Calculated properties

1. Cu1 In1 Sn2 (P-3m1, No. 164): WC theoretical band gap 0.00 eV
2. Al1 As2 In5 P4 (Cm, No. 8): DFT (LDA) (remark: doubtful: it includes the strain energy of another functional's geometry) energy of formation -0.27 eV/atom
3. NiClI, sheet: DFT-PBEsol theoretical band gap 0.00 eV
4. spinel tricobalt tetrasulfide, +1.5% (110) biaxial strain: DFT-PBE density 4.980 g/cm³, mean distance to the nearest neighbour 2.176 Å, shortest distance from Co to its first shell of neighbours 2.138 Å, longest distance from Co to its first shell of neighbours 2.274 Å, strain normal to the (110) plane -1.425 %; vs measured: unstrained Co3S4 (linneite, cubic, Fd-3m): density = 4.86 g/cm³
5. In1 O3 Sc1 (P3m1, No. 156), -1.2% (11-20) biaxial strain: hybrid DFT (HSE06) theoretical smallest direct gap 3.702 eV
6. Hg2 S1 Se1 (P3m1, No. 156), +2% axial strain in the [0001] direction: DFT (r2SCAN) (remark: without LO-TO splitting) top optical phonon 237 cm-1
7. Hg1 S5 Zn4 (I-4m2, No. 119): Stillinger-Weber (force field) shear modulus (Hill average) 20.71 GPa, Young's modulus (Hill average) 56.88 GPa, elastic constant C11 104.0 GPa, elastic constant C12 55.28 GPa, elastic constant C13 62.92 GPa, elastic constant C33 102.2 GPa
8. α-tin monoxide, +3.6% (001) biaxial strain: r2SCAN+rVV10 volume 17.9 Å³/atom; vs measured: unstrained SnO (P4/nmm): volume = 17.48 Å³/atom (diffraction)
9. C2 Cd1 Hf4 Sn1 (P-6m2, No. 187): DFT-PBE volume 17.7 Å³/atom
10. Al1 B1 Sb2 (C2/m, No. 12): rev-vdW-DF2 mean distance from the Sb site to its first shell of neighbours 2.327 Å
11. Ti3Nb2CN4 (R3m), -1% uniaxial strain along [0001]: PET-OMAD-S (machine-learned potential) volume 9.9 Å³/atom
12. Zr2CSi (R-3m): PET-OMat-S (machine-learned potential) energy of formation -0.75 eV/atom
13. Nb1 O4 Zr1 (P-4m2, No. 115), -2.4% (001) biaxial strain: SevenNet-0 (machine-learned potential) energy relative to the unstrained cell 16.57 meV/atom, mean in-plane stress, positive in tension -9.861 GPa
14. cadmium oxide (CdO) (P4$_2$/mnm, No. 136): PBE+D3(BJ) volume 17.5 Å³/atom; vs measured: CdO (Fm-3m): volume = 12.94 Å³/atom (diffraction)
15. Al1 In2 P3 (P3m1, No. 156): HSE06@PBE theoretical smallest direct gap 1.936 eV
16. potassium hexafluorotitanate (K$_2$TiF$_6$) (P-3m1, No. 164): DFT (r2SCAN) static permittivity 7.8
17. Ca2 O6 Os1 V1 (P2$_1$/c, No. 14): PBE+U volume 11.7 Å³/atom
18. In3PSb2 (P3m1): HSEsol theoretical band gap 0.00 eV
19. ZrSnHf2Si4O16 (Immm): r2SCAN+D3(BJ)-ATM volume 10.1 Å³/atom
20. HfTa2 (Fd-3m), on the lattice of HfV2: revPBE density of states at the Fermi level 1.706 states/eV per atom
21. samarium monosulfide (SmS) (Fm-3m, No. 225), +1% axial strain in the [110] direction: DFT-PBEsol volume 23.1 Å³/atom; vs measured: unstrained SmS (Fm-3m): volume = 23.15 Å³/atom (diffraction)
22. Mg1 Mn1 O6 Ti2 (R3, No. 146): DFT-PBE lattice constant a 5.127 Å, lattice constant c 14.13 Å, density 4.197 g/cm³, mean distance to the nearest neighbour 1.926 Å
23. CdZnS2 (P3m1): PET-OMAD-S (machine-learned potential) bulk modulus 66 GPa
24. Al1 Ga2 In1 O6 (R3, No. 146): GW (G0W0 from PBE) theoretical smallest direct gap 4.101 eV